Simulation summary

Task: estimate the r2SCAN+rVV10 result for CdZnSeS (I212121).
Answer: density ρ 5.09 g/cm3, decomposition energy (negative if stable) 34 meV/atom and atomisation energy per atom 3.01 eV/atom

Q: What does rev-vdW-DF2 give for Ta$_5$Re$_2$Se$_2$ (I4/mmm)?
A: The formation energy from the elements is -0.4 eV/atom.

Task: estimate the r2SCAN (on a learned potential's structures, which DFT didn't relax again where its forces were small, with any size correction from that potential's own relaxations) result for HfBeSi (P63/mmc) (ion: H, by: interstitial, directions: 1).
Answer: interstitial H migration barrier along the lowest-energy path 0.5 eV

Q: What does r2SCAN give for Al$_3$S$_4$Cl (C2)?
A: The formation energy from the elements is -1.3 eV/atom.

Q: What does HSE06 give for BaIn$_2$O$_4$ (P2$_1$/c)?
A: The calculated bandgap is 2.8 eV.
In the lab, BaIn2O4 (P21/c) shows a band gap of 2.8 eV (monoclinic, powder, diffuse reflectance).

Q: What does r2SCAN give for MgHf$_2$N$_3$ (Immm)?
A: The formation energy from the elements is -1.8 eV/atom.

Q: What does r2SCAN+rVV10 give for LiGdHg$_{10}$Se$_4$S$_8$ (P1)?
A: The B$_0$ is 36 GPa.

Q: What does r2SCAN+U give for Ba2Ti3O8 (Pba2) (no spin)?
A: The density ρ is 4.16 g/cm3.
Experimentally, Ba2Ti3O8 (phase not stated) has a density of 5.91 g/cm³.

Task: estimate the HSE06 with spin-orbit coupling where it matters, at 300 K result for MgCdTe$_2$ (Pna2$_1$) (carriers: holes).
Answer: density of states effective mass of holes calculated with the HSE06 hybrid functional 0.85 mₑ

Q: What does r2SCAN give for a neutral oxygen vacancy (V$_\text{O}$) in CdSc$_4$Hf(AsO$_4$)$_6$ (Cm) (at the O-rich extreme)?
A: The formation energy is 2.3 eV.

Task: estimate the r2SCAN result for HfAl$_8$C$_7$ (R3m).
Answer: density ρ 4.26 g/cm3, decomposition energy (negative if stable) 107 meV/atom, atomisation energy per atom 5.75 eV/atom and DOS at the Fermi level 0.16 per eV per atom

Task: estimate the r2SCAN+rVV10 result for MgZn3TeS3 (Pmn21).
Answer: shear modulus μ 26 GPa and Young's modulus 69 GPa

Task: estimate the r2SCAN result for Rb3Ba10Cu2Nb15O50 (P2/m).
Answer: B$_0$ 98 GPa

Task: estimate the r2SCAN result for Sc$_2$ZrTa$_2$C$_4$ (R$\bar{3}$m).
Answer: B$_0$ 179 GPa

Task: estimate the HSE06 result for SrMgHf2S6 (C2/m).
Answer: calculated smallest direct gap 3.02 eV and calculated E$_g$^SOC 2.51 eV

Task: estimate the r2SCAN result for a (0001)-oriented surface of Ta$_2$InC (P6$_3$/mmc).
Answer: surface energy γ 1.0 J m⁻²

Task: estimate the HSE06 result for Mg2CdZnO4 (I-42m).
Answer: total magnetic moment per atom 0.0 μB/atom

Task: estimate the r2SCAN+rVV10 result for KBa$_4$Sr$_3$Bi$_3$Te$_3$ (P2$_1$/m).
Answer: shear modulus μ 15 GPa and Young's modulus 37 GPa

Task: estimate the r2SCAN result for Mn$_2$GeC (P6$_3$/mmc).
Answer: B$_0$ 167 GPa

Q: What does r2SCAN give for Co$_3$Ni$_2$Ga (C2/m)?
A: The total magnetic moment per atom is 1.0 μB/atom.

Q: What does r2SCAN give for MgTiN$_2$ (Fdd2)?
A: The volume is 10 Å3/atom.

Q: What does r2SCAN give for KCo4Si8 (P-3m1)?
A: The shear modulus μ is 32 GPa and the Young's modulus is 88 GPa.

Q: What does r2SCAN give for a (1 1 1)-oriented surface of TiNiRh$_2$ (P4/mmm)?
A: The surface energy γ is 2.4 J m⁻².

Task: estimate the r2SCAN result for a neutral oxygen vacancy (V$_\text{O}$) in LaCu$_3$Al$_4$O$_{12}$ (Im$\bar{3}$) (at the O-rich extreme).
Answer: formation energy 2.8 eV

Task: estimate the r2SCAN result for Sr$_8$Ag$_3$Te$_{10}$ (P$\bar{3}$m1).
Answer: density ρ 5.18 g/cm3, decomposition energy (negative if stable) 39 meV/atom, atomisation energy per atom 3.71 eV/atom and DOS at the Fermi level 0.30 per eV per atom

Q: What does r2SCAN give for orthorhombic SrUO$_4$?
A: The volume is 15 Å3/atom.

Task: estimate the HSE06 result for LiSr4B3N6 (Im-3m).
Answer: calculated smallest direct gap 4.17 eV, density ρ 3.82 g/cm3 and decomposition energy (negative if stable) -35 meV/atom
Experiment gives it a density of 3.797 g/cm³ (cubic, X-ray density).

Q: What does r2SCAN+U give for TiO(SO$_4$) (P4/n)?
A: The volume is 11 Å3/atom.
In the lab, TiO(SO4) (Pnma) shows a volume of 12.95 Å³/atom (298 K, diffraction).

Q: What does r2SCAN+rVV10 give for Mg$_3$Si$_2$B$_{14}$ (Pm)?
A: The density ρ is 2.37 g/cm3, the decomposition energy (negative if stable) is 138 meV/atom and the atomisation energy per atom is 5.45 eV/atom.

Q: What does r2SCAN give for Ni$_4$Ga$_2$Ge$_5$ (R$\bar{3}$m)?
A: The density ρ is 7.64 g/cm3, the decomposition energy (negative if stable) is 61 meV/atom, the atomisation energy per atom is 4.16 eV/atom and the DOS at the Fermi level is 0.34 per eV per atom.

Q: What does r2SCAN+rVV10 give for Li$_2$RhBi (F$\bar{4}$3m)?
A: The formation energy from the elements is -0.4 eV/atom.

Task: estimate the r2SCAN result for GdCuGaGe$_{24}$Si$_{32}$P$_5$ (P1) (remark: the magnetic order is undecided).
Answer: total magnetic moment per atom 0.1 μB/atom